Calculated properties

Crystal, Symmetry, Functional, Result, experiment
tetragonal Ti2VIn, "P4/mmm, tetragonal", r2SCAN, largest spin moment within a sphere 1.53 μB, -
monoclinic SrCr(AsO4)2, "C2/m, monoclinic", r2SCAN+U, largest spin moment within a sphere 1.73 μB, -
orthorhombic NbCoNi2, "Amm2, orthorhombic", r2SCAN, largest spin moment within a sphere 0.93 μB; mean spin splitting in the top 1 eV of filled states 0.065 eV; mean spin splitting in the bottom 1 eV of empty states 0.056 eV; best other order less best altermagnet -7.1 meV per magnetic atom, -
tetragonal W4FeIr5, "P4/mmm, tetragonal", r2SCAN, largest spin moment within a sphere 3.25 μB, -
HfFe8Al3, P3m1, r2SCAN, largest spin moment within a sphere 2.48 μB, -
cubic GdB6, "Pm-3m, cubic", r2SCAN, largest spin moment within a sphere 6.97 μB, "ordered moment = 6.9 μB (for Gd, by neutron diffraction)"
cubic Mn3Ge, "Pm-3n, cubic", r2SCAN, largest spin moment within a sphere 3.28 μB, "Mn3Ge (P63/mmc): ordered moment = 2.5 μB (for Mn, roughly, at 100 K, by neutron diffraction, on a powder)"
orthorhombic BaPbMnSe3, "Cmcm, orthorhombic", r2SCAN+rVV10, largest spin moment within a sphere 4.20 μB, -
monoclinic CaV2O4, "P21/m, monoclinic", r2SCAN+U, largest spin moment within a sphere 1.48 μB; best other order less best altermagnet -13 meV per magnetic atom, "CaV2O4 (antiferromagnetic low-temperature phase, P21/c): ordered moment = 1.06 μB (for V, neutron powder diffraction)"
skutterudite CePt4Ge12, -, r2SCAN, largest spin moment within a sphere 0.98 μB, -
monoclinic Ca2Co2Ge2N, "C2/m, monoclinic", r2SCAN, largest spin moment within a sphere 1.10 μB, -
tetragonal V5WMn4, "P4/mmm, tetragonal", r2SCAN, largest spin moment within a sphere 2.70 μB, -
monoclinic Na2AgP2O7, "C2/c, monoclinic", r2SCAN, largest spin moment within a sphere 0.47 μB; mean spin splitting in the top 1 eV of filled states 0.016 eV; mean spin splitting in the bottom 1 eV of empty states 0.011 eV; best other order less best altermagnet -0.1 meV per magnetic atom, -
tetragonal Rb3Cu2F7, "I4/mmm, tetragonal", r2SCAN+U, largest spin moment within a sphere 0.80 μB, -
monoclinic Ba3CrHf2O9, "C2/m, monoclinic", r2SCAN+U, largest spin moment within a sphere 1.72 μB, -
Ag5(BF4)2F4, P-1, r2SCAN, largest spin moment within a sphere 0.49 μB, -
SrMnSb2, P4/nmm, r2SCAN+rVV10, largest spin moment within a sphere 4.13 μB, "SrMnSb2 (orthorhombic Pnma): ordered moment = 3.8 μB (for Mn, neutron diffraction)"
triclinic NH4NiMoSe4, "P1, triclinic", r2SCAN+rVV10, largest spin moment within a sphere 0.68 μB, -
Gd2MoO3(SeO3)3, P-1, r2SCAN, largest spin moment within a sphere 6.88 μB, -
tetragonal Hg2PdF6, "P42/mnm, tetragonal", r2SCAN, largest spin moment within a sphere 1.40 μB; best other order less best altermagnet -7.6 meV per magnetic atom, -
orthorhombic MnPd5Pt2, "Pbam, orthorhombic", r2SCAN, largest spin moment within a sphere 4.14 μB; best other order less best altermagnet -5.6 meV per magnetic atom, -
hexagonal CeAgPb, "P63mc, hexagonal", r2SCAN, largest spin moment within a sphere 1.08 μB; best other order less best altermagnet -16 meV per magnetic atom, -
monoclinic K2Fe2Cl7, "C2/m, monoclinic", r2SCAN+U+rVV10, largest spin moment within a sphere 3.72 μB, -
orthorhombic ZrMnSi, "Pnma, orthorhombic", r2SCAN, largest spin moment within a sphere 3.23 μB; best other order less best altermagnet -65 meV per magnetic atom, -
tetragonal V2CrIr2CuAl2, "P-4m2, tetragonal", r2SCAN, largest spin moment within a sphere 1.61 μB, -
C8H10MnN4O6, P21/c, r2SCAN+rVV10, largest spin moment within a sphere 4.24 μB; mean spin splitting in the top 1 eV of filled states 0.003 eV; mean spin splitting in the bottom 1 eV of empty states 0.011 eV; best other order less best altermagnet -0.1 meV per magnetic atom, -
tetragonal NbNi14Ge, "P4/mmm, tetragonal", r2SCAN, largest spin moment within a sphere 0.96 μB, -
monoclinic Zr2Cr4Ga3C3, "C2/c, monoclinic", r2SCAN, largest spin moment within a sphere 1.50 μB; best other order less best altermagnet -66 meV per magnetic atom, -
monoclinic Cd5MnBr12, "C2/m, monoclinic", r2SCAN+U+rVV10, largest spin moment within a sphere 4.57 μB, -
tetragonal Li2PuPN, "I4/mcm, tetragonal", r2SCAN, largest spin moment within a sphere 3.73 μB, -
Sc2FeSi2, Immm, r2SCAN, largest spin moment within a sphere 1.94 μB, -
monoclinic Ti2V2O7, "C2/m, monoclinic", r2SCAN+U, largest spin moment within a sphere 1.53 μB, -